PBE+D3 run on beta-ZnP2 finished: calculated smallest direct gap = 0.767 eV; vs expt.: band gap 1.6 eV (beta, monoclinic, exciton optical spectroscopy)
DFT (r2SCAN) run on K2Se3 (Cmc2_1, No. 36), -3% (010) biaxial strain finished: calculated smallest direct gap = 1.269 eV
HSE06@PBE run on ordered Na0.5Li0.5Ta0.5Nb0.5O3 (C2, No. 5), uniaxial strain ∥ [001]: -1% finished: calculated smallest direct gap = 5.934 eV
hybrid DFT (HSE06) run on Bi3SbTe6, 2D slab, biaxially strained in plane by -1.2% finished: calculated smallest direct gap = 1.565 eV
DFT (r2SCAN) run on Sr2ScTaO6 (P4/mmm), on the lattice of Sr2FeTaO6 finished: calculated smallest direct gap = 1.731 eV
hybrid DFT (HSE06) run on ordered MoSe1.5Te0.5 (P3m1, No. 156), biaxially strained by -3% in the (0001) plane, cell otherwise fixed finished: calculated smallest direct gap = 1.554 eV; vs expt.: MoSe1.5Te0.5 (alloy, P63/mmc): optical gap 1.42 eV (1 layer, photoluminescence peak)
HSE06@PBE run on cubic Cs2AgInCl6 finished: calculated smallest direct gap = 2.264 eV
hybrid DFT (HSE06) run on Sb2SeTe2, 2D slab finished: calculated smallest direct gap = 1.243 eV